Computed values

Compound, Symmetry, Case, measured, Method, Result
FeK3O4, Fmm2, -, -, r2SCAN meta-GGA, density 2.88 g/cm3; cohesive energy 3.91 eV/atom
KNa2VO4, I-42m, -, -, HSE06 hybrid DFT, theoretical E_g^dir 5.55 eV
AlNaH4, I4_1/a, -, density = 1.28 g/cm³ (tetragonal), DFT (PBE), density 1.28 g/cm3; E_hull (compound itself excluded from the hull) -18 meV atom⁻¹; cohesive energy 2.40 eV/atom
BiLu2O4I, P4/nmm, -, -, DFT (PBE), cell volume per atom 18.0 Å^3/atom
Yb7As3, P6_3mc, -, -, r2SCAN meta-GGA, density 8.75 g/cm3; cohesive energy 3.27 eV/atom; electronic DOS g(E_F) 1.316 per eV per atom
NbMn3O8, Cmmm, -, -, r2SCAN meta-GGA, maximum magnetic moment on an individual atom 2.91 Bohr magnetons; spontaneous magnetization 0.00 T; abs((N_↑ − N_↓)/(N_↑ + N_↓)) at E_F 0.0 %; magnetic energy difference ΔE = E_other − E_FM (lowest-energy other order) -24 meV per magnetic atom
ε-NbN, P63/mmc, -, NbN (Fm-3m): volume = 10.52 Å³/atom (diffraction), DFT (PBE), cell volume per atom 10.8 Å^3/atom
CsSrCl3, P4/mbm, -, -, r²SCAN+rVV10, theoretical bandgap energy 5.89 eV
RbAu2NbTe4, P2, -, -, HSE06 hybrid DFT, total magnetic moment per atom 0.00 Bohr magnetons per atom
PtHf6As2, P-6, -, -, r2SCAN meta-GGA, density 13.45 g/cm3; E_hull (compound itself excluded from the hull) 43 meV atom⁻¹; cohesive energy 6.35 eV/atom; electronic DOS g(E_F) 0.58 per eV per atom
V2SiO4, Fd-3m, element: V, -, PBEsol+U+V (U and V by linear response), largest magnetic moment on any atom calculated with PBEsol+U+V 2.21 Bohr magnetons
LuNa3O3, P6_3/mmc, -, -, DD-r²SCANH with spin-orbit coupling, theoretical bandgap energy 4.08 eV